Calculated properties

We ran HSE06 on Zr4PdAu (space group No. 97) (same cell size and shape as Zr4PdCu) (remark: without LO-TO splitting) and found that its highest Γ-point phonon frequency is 251 cm^-1.
We ran r²SCAN on Cs2KRbPt2C4 (space group No. 8) and found that its formation enthalpy is -0.20 eV/atom.
We ran r²SCAN on Ti2C (space group No. 164) and found that its frequency of the lowest Γ-point optical mode (negative values denote imaginary frequencies) is 253.2 cm^-1.
We ran LDA on Ba2HfPdO6 (space group No. 225) and found that its formation enthalpy is -2.80 eV/atom.
When Pb4SeTe3 (space group No. 123) is calculated with SevenNet-0 (machine-learned potential), the frequency of the lowest Γ-point optical mode (negative values denote imaginary frequencies) is -26.93 cm^-1.
When K2NiF4-type Ca2SiO4 (space group No. 139) is calculated with rev-vdW-DF2, the volume per atom is 10.6 A^3/atom. Experiment gives Ca2SiO4 (P21/c) a volume of 12.36 Å³/atom (diffraction).
We ran PBEsol on Tl3TeBr (space group C2/m) (+3% biaxial strain in the (100) plane) and found that its calculated minimum vertical band gap is 0.391 eV.
We ran HSE06 on In2S2Se (space group No. 71) (same cell size and shape as Sc2S2Se) (remark: without LO-TO splitting) and found that its highest Γ-point phonon frequency is 382 cm^-1.
We ran PBEsol on CdMgS2 (space group No. 31) (+1.2% uniaxial strain parallel to [001]) and found that its energy relative to the unstrained structure is 0.300 meV/atom and its uniaxial normal stress (compression negative) is 0.347 GPa.
We ran rVV10 on SnBi2Se2Te2 (space group No. 160) (+1.6% biaxial strain in (0001), no Poisson relaxation) and found that its average nearest-neighbor distance ⟨d_NN⟩ is 3.032 Å, its shortest Bi nearest-neighbour distance is 2.950 Å and its distance from bismuth to the furthest atom in its first coordination sphere is 3.284 Å.
We ran PBEsol on ScGaBi2S6 (space group No. 6) (remark: doubtful) and found that its mean electronic dielectric constant ε_∞ is 10.37 and its long-wavelength refractive index n_∞ averaged over polarisation directions is 3.220.
We ran PBEsol on AgPd2Pt5 (space group No. 38) and found that its calculated band-gap energy is 0.00 eV.
We ran PBEsol on Ag2GaBSe4 (space group No. 82) and found that its volume per atom is 21.4 A^3/atom.
We ran PBEsol+D3 on KTlO2 (space group No. 164) and found that its volume per atom is 15.7 A^3/atom.
We ran PBEsol on Zr2S (space group No. 164) and found that its formation enthalpy is -1.20 eV/atom.
When Mg4CdO5 (space group No. 87) is calculated with PET-MAD-S 1.6 (machine-learned potential), the frequency of the lowest Γ-point optical mode (negative values denote imaginary frequencies) is 172.4 cm^-1, the isotropic average of the lattice thermal conductivity tensor at 300 K is 8.447 W m⁻¹ K⁻¹, the in-plane (⊥ c) lattice thermal conductivity at 300 K is 7.697 W m⁻¹ K⁻¹, the lattice contribution to the c-axis thermal conductivity at 300 K is 9.948 W m⁻¹ K⁻¹ and the directionally averaged lattice thermal conductivity at 300 K without isotope scattering is 8.599 W m⁻¹ K⁻¹.
When Al2B3P4Sb (space group No. 160) is calculated with r²SCANh, the calculated minimum vertical band gap is 1.802 eV.
We ran r²SCANh on Ba3SiO (space group No. 74) (under 1.5 GPa) and found that its calculated minimum vertical band gap is 0.502 eV.
When ZnAl4As4S (space group No. 160) is calculated with LDA, the hole effective mass (harmonic mean over directions) is 0.296 m₀.
When GaAl2N3 (space group No. 164) (+2% uniaxial deformation along [11-20], cell otherwise fixed) is calculated with r²SCAN, the average nearest-neighbor distance ⟨d_NN⟩ is 2.039 Å, the shortest Ga nearest-neighbour distance is 2.090 Å and the distance from gallium to the furthest atom in its first coordination sphere is 2.106 Å.
We ran HSE06 on MgAl2Se4 (space group No. 66) and found that its theoretical density is 3.990 g/cm^3, its average nearest-neighbor distance ⟨d_NN⟩ is 2.479 Å, its unit-cell parameter a is 6.234 Å, its b lattice parameter is 10.36 Å, its c lattice constant is 10.16 Å and its mean Mg-site bond distance (CN = 8) is 3.057 Å.
When Cu2ZnIn2Se2S3 (space group No. 8) is calculated with PBEsol, the compression modulus is 70 GPa.
When Mg2ZnCdS4 (space group No. 82) is calculated with LDA+U, the compression modulus is 68 GPa.
When RhNiZn2 (space group Fm-3m) is calculated with WC, the volume per atom is 12.5 A^3/atom.